Simulation summary

Task: estimate the GGA-PBE result for a neutral missing P atom (site 3 of 5) in ordered In0.6Al0.4P (Cm) (supercell of 30 atoms) (remark: doubtful: the moment doesn't fit the electron count, so bands are partly filled on this k-mesh).
Answer: computed widest gap near the Fermi level 0.442 eV and computed gap between filled and empty levels 0.000 eV
When In0.6Al0.4P (alloy, P63mc) is measured, the band gap is 2.23 eV (nanostructure, 300 K, photoluminescence).

Task: estimate the PET-OMat-S (machine-learned potential) result for Sn2Si3C4Ge (P3m1).
Answer: elastic constant C44 77.52 GPa

Q: What does WC give for a (110)-oriented surface of Li2AgIn (F-43m) (11.5 Å thick)?
A: The density of states within about 0.2 eV of the Fermi level is 0.412 states/eV per atom.

Task: estimate the r2SCAN meta-GGA result for a (100)-oriented surface of GaSb (I-4m2) (16.3 Å thick).
Answer: work function 4.34 eV
Measurements on GaSb (F-43m) find a work function of 4 eV (single crystal, (100) face, p-type).

Q: What does r2SCAN meta-GGA give for Ag2In5 (C2/m)?
A: The density of states within about 0.4 eV of the Fermi level is 0.401 states/eV per atom.

Q: What does rev-vdW-DF2 give for Ge2BiSb3Te8 (Cm)?
A: The mean spacing of the layers is 13.82 Å.

Q: What does GGA-PBEsol give for a (100)-oriented surface of Ni2GaSb (Pmn2_1) (5.4 Å thick)?
A: The work function is 4.73 eV.

Q: What does PBEsol+D3 give for a neutral missing S atom (site 2 of 2) in ordered Al0.5In0.5GaS3 (R3) (pure-element reservoirs, 30-atom supercell) (remark: doubtful: it includes the strain energy of another functional's geometry)?
A: The formation energy is 2.57 eV.

Q: What does rev-vdW-DF2 give for a neutral missing Sb atom (next to 1 Al and 3 Ga) in ordered Ga0.5Al0.5Sb (R3m) (supercell of 28 atoms)?
A: The computed widest gap near the Fermi level is 0.385 eV and the computed gap between filled and empty levels is 0.000 eV.

Q: What does PBE+D3(BJ) give for a 2D sheet of SnPt2Se6 (C2/m) (1-layer-thick film)?
A: The electron affinity is 4.42 eV.

Q: What does RPBE give for a (010)-oriented surface of orthorhombic WP2 (5.6 Å thick)?
A: The density of states within about 0.2 eV of the Fermi level is 0.736 states/eV per atom.

Task: estimate the GFN1-xTB (tight binding) result for W-site Sb (site 2 of 2) in NbW2MoSe8 (Pmm2) (1 out of 4).
Answer: density of states within about 0.4 eV of the Fermi level 0.443 states/eV per atom